At the PBE level, cubic O<sub>3</sub>SnSr shows a calculated energy gap of 1.0 eV. Experimentally, O3SnSr (Pnma) has a band gap of 4.0 eV (approximate value).
According to PBEsol, MgS<sub>2</sub>Zn (R3m) has a cell volume per atom of 21 Å^3/atom.
At the PBE level, the bcc Fe (001) surface (t<sub>film</sub> = 8.5 Å) shows a mean nearest-neighbour distance of 2.456 Å, a distance between the top and bottom atomic planes of the slab of 7.186 Å and a shortest interatomic distance d<sub>min</sub> of 2.446 Å.
At the PBEsol level, C<sub>2</sub>Na<sub>2</sub>Pd (P-3m1) shows an a-axis lattice constant of 4.454 Å and a lattice constant c of 5.220 Å. Measurements on it find a = 4.464 Å (powder diffraction).
According to PBEsol, the (100) surface of FeCo3 (P2/m) (8.4 Å film) has a magnetic moment of 1.9 μ_B/atom.
At the WC level, Ni<sub>3</sub>Sb<sub>4</sub> (C2/m) shows a formation energy per atom of -0.1 eV per atom.
At the PBE+D3(BJ) level, the Ti<sub>Bi</sub> defect (site 1 of 3) in Bi<sub>3</sub>SbSe<sub>3</sub>Te<sub>3</sub> (P1) (substituted fraction x = 1/9) (remark: doubtful: the moment doesn't fit the electron count, so bands are partly filled on this k-mesh) shows a net spin magnetisation per cell of 0.767 μ_B and a largest atomic spin magnetic moment of 0.547 μ_B.
At the rev-vdW-DF2 level, TiNbS4 (P-1) shows a cell volume per atom of 19 Å^3/atom.
According to PBEsol, the (11-20) surface of wurtzite InP (P63mc) (6.2 Å film) has a surface energy per unit area of 0.7 J/m². As measured, InP (F-43m) has a surface energy of 0.86 J/m² ((110) face, fracture surface energy).
At the MEAM (force field) level, the CoCu (001) surface (Pmmn) (t<sub>film</sub> = 20.1 Å) shows a surface energy per unit area of 1.5 J/m².
At the PBEsol level, C<sub>2</sub>GaV (P6<sub>3</sub>mc) shows an electron effective mass of 0.64 m0.
According to PBE, the O<sub>2</sub>Si (010) surface (Pna2<sub>1</sub>) (t<sub>film</sub> = 14.3 Å) has a calculated energy gap of 3.7 eV. When bulk O2Si (phase not stated) is measured, the band gap is 9.0 eV (300 K).
At the PBE level, the HgK<sub>4</sub>P<sub>2</sub> (11-20) surface (R-3m) (t<sub>film</sub> = 11.2 Å) shows a VBM depth below vacuum of 2.7 eV.
According to PBEsol, the In<sub>Pb</sub> defect (next to 6 Te) in MgPb<sub>2</sub>SeTe<sub>2</sub> (P3m1) (substituted fraction x = 1/8) has a substitutional energy of 0.4 eV.
According to MACE-MPA-0 (machine-learned potential), BrClK<sub>2</sub> (R-3m) has a cell volume per atom of 35 Å^3/atom.
According to PBEsol+D3, a sheet of SnS2 has a VBM depth below vacuum of 6.8 eV.
At the PBEsol level, SeTeZn<sub>2</sub> (P3m1) shows a c<sub>44</sub> of 20.85 GPa.
According to PBEsol, In<sub>7</sub>Pt<sub>3</sub> (Im-3m) has an a-axis lattice constant of 9.450 Å. Experiment gives In7Pt3 (Im-3m) a = 9.432 Å (Ir3Ge7 type).
According to LDA, the hexagonal MoP (11-20) surface (t<sub>film</sub> = 9.7 Å) has a work function of 4.6 eV.
According to rev-vdW-DF2, a sheet of WMoSTe3 (Pmc21) (2 layers) (remark: doubtful) has a VBM depth below vacuum of 4.5 eV.
According to PBE, PtNiGe2 (Pmc21) has a formation energy per atom of -0.4 eV per atom.
At the r2SCAN level, the Cd<sub>2</sub>S<sub>2</sub>SeZn (11-20) surface (P3m1) (t<sub>film</sub> = 8.3 Å) shows a CBM depth below vacuum of 4.1 eV.
According to PBEsol, a neutral Ta vacancy (site 2 of 2) in TaC (P63mc) (32-atom cell) has an average displacement of first-nearest-neighbor atoms away from the defect site of 0.208 Å and a max. displacement of host atoms of 0.676 Å.
According to WC, the Ge<sub>Ga</sub> defect in AsGa (Cmc2<sub>1</sub>) (1-in-16 doping, with +1% equibiaxial strain parallel to (10-10)) has a calculated energy separation between the highest filled and lowest empty states of 0.000 eV.